| Formula | Symmetry | Case | measured | Method | Remark | Result |
|---|---|---|---|---|---|---|
| In₂GaAlN₄ | Amm2 | +1% uniaxial strain along [100], other dimensions held | - | B3PW91 | - | threshold energy for strong absorption (10 per micrometer) 3.193 eV; optical reflectance for 589 nm light 18.71 %; n at 589 nm 2.524; extinction coefficient at 589 nm 0.015; n at 193 nm 2.630; extinction coefficient at 193 nm 0.767 |
| C₇H₅NS₅ | P1̄ | -1.5% uniaxial strain along [100] | - | HSE06+D3(BJ) | - | calculated lowest direct bandgap 1.992 eV |
| La₂PbI₂ | R3̄m | +0.5% biaxial strain in the (001) plane | - | M05-2X | - | calculated lowest direct bandgap 3.097 eV; median energy of optical excitations 6.113 eV |
| La₃CuZrS₇ | P6₃ | +1.2% biaxial strain in the (10-10) plane | - | DFT-r2SCAN | - | average electron effective mass 0.78 m0 |
| paraelectric lithium niobate | R3̄c | - | - | r2SCAN+SOC | - | orientationally averaged effective hole mass (harmonic average) 1.796 m0 |
| Ag₆GeSO₈ | I4₁/amd | - | a = 7.149, c = 18.063 Å (diffraction) | DFT-r2SCAN | - | unit cell dimension a 6.978 Å; cell length c 18.28 Å; mass density 6.564 g/cm^3; mean distance to the closest neighbouring atom 1.861 Å; minimum first-shell coordination distance d_min of S 1.482 Å; longest S bond length in the first coordination shell 1.482 Å |
| Pb₅HgSe₃Te₃ | P3m1 | - | - | DFT-r2SCAN | - | calculated lowest direct bandgap 0.909 eV |
| AgCd₂GaS₄ | I4̄2m | - | AgCd2GaS4 (Pmn21): volume 23.30 Å³/atom (293 K, diffraction) | DFT-PBEsol | - | volume per atom 22.9 Å³/atom |
| Lu₄FeZn₃ | P4/mmm | - | - | DFT-r2SCAN | - | unit cell dimension a 3.370 Å; cell length c 13.89 Å; mass density 10.02 g/cm^3; mean distance to the closest neighbouring atom 2.927 Å |
| U₂O₂Te | I4/mmm | - | - | HISS | - | magnetization M 1.19 μB per atom |
| CuNiAl₁₂ | R3̄ | -0.5% uniaxial strain along [11-20] | - | DFT-r2SCAN | - | cell length c 13.59 Å; mass density 3.545 g/cm^3; mean distance to the closest neighbouring atom 2.696 Å; minimum first-shell coordination distance d_min of Cu 2.740 Å; longest Cu bond length in the first coordination shell 2.782 Å |
| kyanite (Al₂SiO₅) | - | -3.6% biaxial strain in the (100) plane, other dimensions held | - | DFT-r2SCAN | - | mean distance to the closest neighbouring atom 1.690 Å; minimum first-shell coordination distance d_min of Al 1.780 Å; longest Al bond length in the first coordination shell 1.940 Å |
| ilmenite cadmium metastannate | - | +2% uniaxial strain along [11-20], other dimensions held | - | DFT-r2SCAN | - | strain-induced change in total energy 4.359 meV/atom; σ (uniaxial, tension positive) 5.303 GPa |
| CoTeCl | C2/m | - | - | rev-vdW-DF2 | doubtful | average electron effective mass 0.64 m0 |
| Fe7Ni | Pmmm | +2% biaxial strain in the (100) plane | - | EAM (force field) | - | volume per atom 11.6 Å³/atom |
| Rb₂PdH₆ | Fm3̄m | - | - | QSGW | - | calculated VBM–CBM gap 6.55 eV |
| TaW5 | C2/m | - | - | vdW-DF3-opt2 | - | ΔEf -0.07 eV atom⁻¹ |
| Sr3MoO6 | P21/c | +2% biaxial strain in the (100) plane, other dimensions held | - | CHGNet 0.3.0 (machine-learned potential) | - | strain-induced change in total energy 8.173 meV/atom; average in-plane stress (tensile positive) 4.151 GPa |
| Au₃Cu | Pmmn | - | Au3Cu (ordered L1_2, Pm-3m): band gap 0 eV (metallic, no gap) | WC | - | calculated VBM–CBM gap 0.00 eV |
| Mo₂WCo₅Ni₄ | Pmm2 | at 4 GPa | - | DFT-r2SCAN | - | unit cell dimension a 3.521 Å; unit cell dimension b 3.627 Å; cell length c 10.59 Å; mass density 11.12 g/cm^3; mean distance to the closest neighbouring atom 2.477 Å; minimum first-shell coordination distance d_min of Ni 2.477 Å |
| Zr₂Fe₃Ni | R3̄m | - | - | rVV10 | not the ground state | volume per atom 14.3 Å³/atom |
| pyrite-type zinc peroxide | - | - | - | DFT (LDA) | - | calculated lowest direct bandgap 2.347 eV |
| TaSiSe₂ | P6₃/mmc | - | - | BEEF-vdW | - | volume per atom 21.9 Å³/atom |
| Ca₂RhZnO₆ | C2/m | - | - | PET-OMat-S (machine-learned potential) | - | bulk modulus B0 127 GPa |